Computed values

Calculations on Mg3ZnGa2P2N8 (P1) with PBEsol yield a computed direct band gap of 2.462 eV. Calculations on the Ti-Zn-Al compound TiZnAl (P63/mmc) with r2SCAN+D3(BJ)-ATM yield a cell volume per atom of 15.1 A^3/atom. Calculations on Hg3ZnSTe3 (R3m) (shear strain of +1.8% between the [11-20] and [0001] directions) with r2SCAN yield an E_strain of -0.251 meV atom⁻¹ and a shearing stress of 0.143 GPa. With LDA, we obtain for the tungsten iron antimonide W2Fe3Sb (P63/mmc) (remark: doubtful: it includes the strain energy of another functional's geometry) a formation energy from the elements of 0.14 eV atom⁻¹. With HISS, we obtain for HfVSe2Te2 (Cm) a magnetic moment per atom of 0.28 Bohr magnetons per atom. In experiments on Co4N (Pm-3m), a = 3.738 Å. Calculations on the cobalt nitride Co4N (Pm-3m) with r2SCAN yield a lattice parameter a of 3.708 Å, a ρ_calc of 8.131 g/cm³ and a ⟨dNN⟩ of 2.008 Å. Calculations on Si3Ge5 (R3m) with PBEsol yield a cell volume per atom of 21.7 A^3/atom. Calculations on the zirconium cadmium carbide Zr4CdC3 (P63/mmc) with r2SCAN yield a density of states N(E) averaged over approximately EF ± 0.4 eV of 0.346 states/eV per atom. In experiments on HfMo2 (Fd-3m), a = 7.56 Å (C15 Cu2Mg type). In experiments on HfMo2 (phase not stated), the density is 11.5 g/cm³ (approximate). Calculations on C15 HfMo2 with PBEsol yield a lattice parameter a of 7.490 Å, a ρ_calc of 11.71 g/cm³ and a ⟨dNN⟩ of 2.800 Å. With HISS, we obtain for Ti2O (P42/mnm) a density of states N(E) averaged over approximately EF ± 0.2 eV of 0.402 states/eV per atom. Calculations on Ag3PSe4 (P-43m) with HSE06 yield a cell volume per atom of 25.6 A^3/atom. Calculations on Cr5Al2CN2 (R-3m) with MACE-MPA-0 (machine-learned potential) (remark: not the ground state) yield a formation energy from the elements of -0.32 eV atom⁻¹.